PET-MAD-S 1.6 (machine-learned potential) run on LiBaP in P-6m2 finished: lowest optical phonon frequency at Γ (imaginary shown as negative) = 116.0 cm-1, isotropic average of the lattice thermal conductivity tensor at 300 K = 4.063 W/m-K, lattice thermal conductivity perpendicular to the c axis at 300 K = 4.024 W/m-K, c-axis κ_lat at 300 K = 4.140 W/m-K, average κL at 300 K (isotopically pure) = 4.119 W/m-K
DFT (r2SCAN) run on antimony pentasulfide (Sb2S5) in C2/c finished: crystal density = 3.781 g/cm^3, ⟨dNN⟩ = 2.426 angstrom, unit-cell parameter a = 15.48 angstrom, lattice constant b = 6.988 angstrom, c-axis lattice parameter = 6.953 angstrom, ∠(a, c) of the conventional cell = 109.5 deg; vs lab value: Sb2S5 (amorphous): density 4.12 g/cm³
MS2 run on KLi2Bi in Pmmn finished: ΔEf = -0.49 eV atom⁻¹
HSE06+D3 run on indium monoselenide (InSe) in C2/m, biaxially strained by +1.5% in the (100) plane (remark: without LO-TO splitting) finished: highest Γ-point phonon frequency = 227 cm-1; vs lab value: unstrained InSe (gamma (layered), R3m): highest zone-centre phonon 227 cm⁻¹ (Raman)
hybrid DFT (HSE06) run on Sc2TiMgN in P4/mmm finished: calculated band gap = 0.00 eV
SCAN run on GaAl2N3 in P-3m1, +2% [11-20] uniaxial strain, lateral dimensions fixed finished: calculated minimum direct band gap = 4.499 eV; vs lab value: GaAl2N3 (alloy, P63mc): band gap 4.87 eV (film, optical transmittance and reflectance)
Stillinger-Weber (force field) run on CdHgZn3Te5 in R3m finished: lowest optical phonon frequency at Γ (imaginary shown as negative) = 25.93 cm-1
DFT (LDA) run on YNi3Zn2 in P6/mmm, at the lattice parameters of YNi3Cu2 finished: near-Fermi-level density of states (DOS, window half-width ≈ 0.2 eV) = 0.502 states/eV per atom, highest spin magnetic moment among all atomic sites = 0.000 μB
DFT (r2SCAN) run on NaInSnF6 in P312 finished: calculated band gap = 3.32 eV
DFT (r2SCAN) run on CsRb3Sr2Ca2As4 in Fmm2 finished: ΔEf = -1.01 eV atom⁻¹
DFT-PBEsol run on Ga3AlP2Bi2 in P3m1 finished: lowest optical phonon frequency at Γ (imaginary shown as negative) = 24.55 cm-1
DFT-PBEsol run on copper(I) tetrabromoaluminate (CuAlBr4) in I-4 finished: mean atomic volume = 28.6 Å³/atom; vs lab value: CuAlBr4 (P-42c): volume 29.04 Å³/atom (293 K, diffraction)